Calculated properties

| compound | space group | system | measured | method | remark | result |
|---|---|---|---|---|---|---|
| rhombohedral NiBaBr₆ | R3̄m, rhombohedral | - | - | PET-OMAD-S (machine-learned potential) | - | VRH shear modulus G 11.27 GPa; Hill-averaged Young's modulus 29.50 GPa; elastic constant C11 31.32 GPa; elastic constant C12 17.20 GPa; elastic constant C13 20.98 GPa; elastic constant C33 64.74 GPa |
| tetragonal SnF₂ | P4/nmm, tetragonal | - | - | HISS | - | computed VBM–CBM gap 4.39 eV |
| LuMoN2 | R-3m | on the lattice of ScMoN2 | - | r²SCAN+rVV10 | - | computed VBM–CBM gap 0.00 eV |
| tetragonal CuLaSb₂O₇Cl | P4/mmm, tetragonal | at 12 GPa | - | GGA-PBEsol | - | volume per atom 13.7 Å3/atom |
| orthorhombic Zn₃HgSeTe₃ | Amm2, orthorhombic | - | - | PET-OMat-S (machine-learned potential) | - | lowest optical-branch frequency at the BZ center (negative for an imaginary mode) 18.46 1/cm |
| hübnerite (WMnO₄) | - | - | volume 11.53 Å³/atom (diffraction) | r2SCAN meta-GGA | - | volume per atom 11.5 Å3/atom |
| tetragonal CoCsC₄O₄ | I4̄, tetragonal | biaxial ε∥ = -1%, (001) plane | - | GLLB-SC | - | computed VBM–CBM gap 5.69 eV |
| Cd6S5Te | R3 | at 4.5 GPa | - | PET-MAD-S 1.6+D3(BJ) (machine-learned potential) | - | volume per atom 24.6 Å3/atom |
| SrAg3Ga2 | P6/mmm | - | - | AM05 | - | lowest optical-branch frequency at the BZ center (negative for an imaginary mode) 60.30 1/cm |
| PbSnMgTe3 | Imm2 | +3% biaxial strain in the (100) plane | - | HSE06 hybrid DFT | - | volume per atom 32.4 Å3/atom |
| tetragonal MnGe₂SeTe₂ | I4/mmm, tetragonal | - | - | PET-OMat-S (machine-learned potential) | not the ground state; without LO-TO splitting | highest-frequency Γ mode without LO–TO splitting 162 1/cm |
| tetragonal HfCa₂Se₄ | I4/mmm, tetragonal | - | - | PET-MAD-S 1.6 (machine-learned potential) | without LO-TO splitting | highest-frequency Γ mode without LO–TO splitting 253 1/cm |
| tetragonal In₃Ru | P4₂/mnm, tetragonal | biaxial ε∥ = -0.75%, (110) plane | - | GGA-PBEsol | - | strain-induced change in total energy 1.599 meV per atom; mean biaxial stress (tension positive) -1.378 GPa |
| LuScTa2O8 | P2 | -0.75% biaxial strain in the (100) plane | - | r²SCANh | - | computed smallest direct gap 5.559 eV |
| CO₂-I | - | at 8 GPa | CO2 (Pa-3) at ambient pressure: volume 14.82 Å³/atom (150 K, diffraction) | r²SCAN+D4 | - | volume per atom 10.4 Å3/atom |
| monoclinic Ga₃Ir₂Mg₂ | C2/m, monoclinic | - | - | r2SCAN meta-GGA | - | electronic density of states near the Fermi level (within about 0.2 eV) 0.357 states/eV per atom |
| tetragonal Ni₂Pt₂Fe₃Mn₃ | P4mm, tetragonal | at 1.5 GPa | - | HSE03 | - | electronic density of states near the Fermi level (within about 0.2 eV) 0.345 states/eV per atom; degree of spin polarisation around EF -33.39 %; highest spin magnetic moment among all atomic sites 4.066 Bohr magnetons |
| triclinic C₃₂H₃₀O₈S₂ | P1̄, triclinic | at 1.5 GPa | - | rVV10 | - | directionally averaged hole effective mass (harmonic mean) 5.521 m0 |
| K2NiF4-type VSr₂O₄ | - | biaxial ε∥ = -0.5%, (100) plane | - | DFT-LDA | - | net magnetic moment μ 0.11 μB per atom |
| Ni2GeO4 | Fd-3m | +3% uniaxial strain along [110] | - | r²SCANh | - | computed VBM–CBM gap 3.31 eV |
| orthorhombic SnHgCu₂Te₄ | Fmm2, orthorhombic | - | - | GGA-PBEsol | - | volume per atom 29.6 Å3/atom |
| trigonal B₄P₂AsSb | P3m1, trigonal | - | - | r2SCAN meta-GGA | - | energy at which optical absorption first reaches 10 per micrometre 3.347 eV; power reflection coefficient at 589 nm 28.55 %; refractive index at 589 nm 3.294; imaginary part of the refractive index at 589 nm 0.054; refractive index at 193 nm 2.546; imaginary part of the refractive index at 193 nm 3.686 |
| orthorhombic Sc₄SiPS₂ | F222, orthorhombic | - | - | r2SCAN meta-GGA | - | electronic density of states near the Fermi level (within about 0.4 eV) 0.237 states/eV per atom |
| TaNbVWTe8 | Cm | +4.5% biaxial strain in the (100) plane | - | r²SCAN+rVV10 | - | unit-cell edge length a 27.26 Å; unit-cell parameter b 3.815 Å; c 6.588 Å; volumetric mass density 7.640 g cm⁻³; mean nearest-neighbor separation 2.777 Å; minimum first-shell distance around V 2.773 Å |
| monoclinic URbO₃Cl | P2₁/m, monoclinic | under uniaxial strain of +3% in the [100] direction | - | r2SCAN meta-GGA | - | average transverse strain -0.717 % |
| hexagonal In₂AuIrMg₄ | P6̄m2, hexagonal | - | - | PET-MAD-S 1.6 (machine-learned potential) | - | volume per atom 19.8 Å3/atom |
| monoclinic C₁₄H₈S₆ | P2₁/c, monoclinic | at 4 GPa | - | PET-OMat-S+D3(BJ) (machine-learned potential) | - | lowest optical-branch frequency at the BZ center (negative for an imaginary mode) 14.12 1/cm |
| orthorhombic AlIn₃P₃As | Pmm2, orthorhombic | cell parameters taken from Ga₃AlP₃As | - | r2SCAN meta-GGA | - | mean nearest-neighbor separation 2.360 Å; mean distance d_avg of the 4 nearest atoms from the In site 2.418 Å |
| tetragonal ZrPb₂O₂Se₂ | I4/mmm, tetragonal | - | - | r2SCAN meta-GGA | - | electron band mass 0.30 m0 |
| rhombohedral TlInF₆ | R3̄, rhombohedral | - | - | HSE06 hybrid DFT | - | electron band mass 0.50 m0 |
| rhombohedral InKC₂O₆ | R3̄, rhombohedral | - | - | WC | doubtful | directionally averaged hole effective mass (harmonic mean) 3.511 m0 |
| orthorhombic LaMgNO | Pca2₁, orthorhombic | - | - | SevenNet-0 (machine-learned potential) | - | bulk modulus B0 79 GPa |